Calculations on Pd3PtIn4 in Im-3m with DFT-HSE06 yield a mean density of states in a window of roughly ±0.4 eV centred on EF of 0.297 states/eV per atom, an ω_max(Γ) of the simulation cell of 168.1 cm⁻¹ and a ΔH_mix relative to PdIn (Pm-3m) and PtIn (Pm-3m) of -6.955 meV atom⁻¹.
With DFT-HSE06, we obtain for LiTiTe2 in P-3m1 a highest spin magnetic moment among all atomic sites of 0.970 μ_B.
Calculations on Pt2GeSi2 in P21/m with DFT-r2SCAN yield an E_form of -0.4 eV/atom.
With DFT-r2SCAN, we obtain for a (11-20) slab of KInSbH in R3m (thickness t = 6.8 Å) an electron affinity (EA) of 3.2 eV.
With DFT-PBEsol, we obtain for Rb substituting for Tl (8-fold site) in Tl3CoCl5 in I4/mcm (1 in 12) (remark: doubtful: it relaxed to a cell whose proportions differ from the given one's by over 8%) a net spin magnetic moment per cell of 12 μ_B and a highest spin magnetic moment among all atomic sites of 2.340 μ_B.
Calculations on Zr2Sn2PtS10 in P-3m1 with DD-RSH-CAM yield a calculated largest spacing between adjacent energy levels near the Fermi level of 1.429 eV and a calculated electronic gap between occupied and empty levels of 1.429 eV.
With DFT-r2SCAN, we obtain for the (0001) surface of IrAl3 in P63/mmc (7.7 Å film) a mean density of states in a window of roughly ±0.2 eV centred on EF of 0.610 states/eV per atom.
Calculations on HfTi2PtAu2Al3 in Amm2 with r2SCAN-L yield a calculated energy band gap of 0.0 eV.
Calculations on a 2D sheet of ZrS2 in R-3m (3-layer slab) with HSE06+D3 yield a valence band maximum below the vacuum level of 7.1 eV. In experiments on ZrS2 (P-3m1), the ionisation energy is 6.9 eV (single crystal, (001) face, photoemission threshold).
With PET-OMat-S (machine-learned potential), we obtain for a (1 0 0) slab of RbLiBr2 in P4/nmm (thickness t = 10.0 Å) a surface energy σ of 0.1 J/m².
Calculations on Se substituting for O in Y3InO in P63/mmc (1 in 6) with OFR2 (remark: doubtful: it includes the strain energy of another functional's geometry) yield a substitution energy E_sub of 4.3 eV.
Calculations on a (11-20) slab of Mg2NiO3 in P-3m1 (thickness t = 4.5 Å) with DFT-r2SCAN yield a valence band maximum below the vacuum level of 3.2 eV.
Calculations on In2GeTe in I-42d with DFT-HSE06 yield an E_form of -0.2 eV/atom.
Calculations on CuAu3Ag6 in C2 with DFT-r2SCAN yield a volume of 17 Å3/atom.
Calculations on a neutral Cs vacancy defect (Vac(Cs)) in Cs2Mn3Te4 in Ibam (36 atoms per supercell) with DFT-HSE06 (remark: not the ground state) yield a net spin magnetic moment per cell of 59 μ_B and a highest spin magnetic moment among all atomic sites of 4.504 μ_B.
Calculations on a (1 0 0) slab of BaCuSe2 in P4/nmm (thickness t = 9.1 Å) with r2SCAN+SOC yield a calculated energy band gap of 0.0 eV.
With DFT-PBEsol, we obtain for a neutral W vacancy defect (Vac(W)) (site 3 of 3) in Nb2W3MoC6 in Pmm2 (48 atoms per supercell) a mean density of states in a window of roughly ±0.4 eV centred on EF of 0.440 states/eV per atom.
With DFT (LDA), we obtain for Co3AuN in Pm-3m a mean density of states in a window of roughly ±0.4 eV centred on EF of 1.172 states/eV per atom, a spin polarization ratio near the Fermi energy of -58.08 % and a highest spin magnetic moment among all atomic sites of 1.283 μ_B.
Calculations on Al-site Zn (Zn(Al)) in TiMo5Al2 in P-4m2 (x_Zn = 25%) with DFT-r2SCAN yield a mean density of states in a window of roughly ±0.4 eV centred on EF of 0.721 states/eV per atom.
Calculations on a (1 1 0) slab of BeSiSb2 in I-42d (thickness t = 6.1 Å) with LAK (remark: doubtful) yield an E_vac − EF of 5.0 eV.
With DFT-PBEsol, we obtain for Ni-site Pb (Pb(Ni)) in monoclinic NiWO4 (1/4 substitution) (remark: not the ground state) a substitution energy E_sub of 0.3 eV.
With HSEsol, we obtain for a (1 0 0) slab of imiterite (Ag2HgS2) in P21/c (thickness t = 11.6 Å) (remark: doubtful: it includes the strain energy of another functional's geometry) a surface energy σ of 0.4 J/m².
Calculations on Si-site Au (Au(Si)) in C40 CrSi2 (1/18 substitution) with AM05 (remark: doubtful: it includes the strain energy of another functional's geometry) yield a substitution energy E_sub of 2.6 eV.
Calculations on a (10-10) slab of Pb2Sn4S3Se3 in P-3m1 (thickness t = 10.8 Å) with BEEF-vdW yield a valence band maximum below the vacuum level of 4.8 eV.